C4H6EuN3O7 (P3221): calculated and measured properties

Volume
- calculated, r²SCAN+rVV10: 10.15 Å³/atom
- measured: 10.13 Å³/atom (293 K, diffraction)